Simulation summary

## Pd2TiO6 (C2/m)
r2SCAN results
ΔE_f: -1.39 eV per atom

## orthorhombic Nb₂CuZn₃Ga₂ (No. 69)
r2SCAN results
ΔE_f: -0.28 eV per atom

## rhombohedral Tl₃BiO₃ (No. 146)
r2SCAN results
ΔE_f: -0.81 eV per atom

## triclinic Bi₃Mg₂Sb₃O₁₄ (No. 1)
r2SCAN results
ΔE_f: -1.79 eV per atom

## tetragonal Mg₄NiO₅ (No. 139)
r²SCAN+U results
ΔE_f: -2.69 eV per atom

## orthorhombic Ho₂Pt (No. 62)
r2SCAN results
ΔE_f: -1.07 eV per atom

## rhombohedral Al₂SiO₅ (No. 155)
r2SCAN results
ΔE_f: -3.18 eV per atom
expt.: Al2SiO5 (sillimanite, Pnma): formation enthalpy = -2589.1 kJ/mol, or -3.3543 eV/atom

## monoclinic As₂Se₃ (No. 12)
r²SCAN+rVV10 results
ΔE_f: -0.12 eV per atom
expt.: As2Se3 (P21/c): formation enthalpy = -0.1785 eV/atom (powder, 298.15 K, fluorine combustion calorimetry)

## cubic Ra₆ThO₈ (No. 225)
r2SCAN results
ΔE_f: -2.85 eV per atom

## MoSiC2 (R3m)
r2SCAN results
ΔE_f: 0.15 eV per atom

## orthorhombic Hf₇TaNi₄ (No. 74)
r2SCAN results
ΔE_f: -0.26 eV per atom

## orthorhombic TaCrNiB₂ (No. 44)
r2SCAN results
ΔE_f: -0.51 eV per atom

## orthorhombic W₂IrB₂ (No. 58)
r2SCAN results
ΔE_f: -0.32 eV per atom

## tetragonal CdZnBr₄ (No. 110)
r²SCAN+rVV10 results
ΔE_f: -0.98 eV per atom

## titanite-type CaAlTaO₅
r2SCAN results
ΔE_f: -3.32 eV per atom

## tetragonal HfBi (No. 129)
r²SCAN+D4 results
ΔE_f: -0.24 eV per atom

## monoclinic Zn₅In₁₈AlO₅N₁₉ (No. 6)
r²SCAN+rVV10 results
ΔE_f: -0.50 eV per atom

## orthorhombic PdO₂ (No. 60)
r²SCAN+rVV10 results
ΔE_f: -0.48 eV per atom

## triclinic Fe₂OsAl₂Si₃ (No. 2)
r2SCAN results
ΔE_f: -0.35 eV per atom

## GeSiTe2 (R3m)
r2SCAN results
ΔE_f: 0.12 eV per atom

## chalcopyrite ZnGeP₂ (No. 122)
r2SCAN results
ΔE_f: -0.29 eV per atom
expt.: formation enthalpy = -96.7 kJ/mol

## trigonal Sr₂LaO₃ (No. 164)
r2SCAN results
ΔE_f: -2.98 eV per atom

## trigonal Mg₃AsP (No. 156)
r²SCAN+rVV10 results
ΔE_f: -0.77 eV per atom

## rhombohedral TbBiO₃ (No. 161)
HSE06 results
ΔE_f: -2.35 eV per atom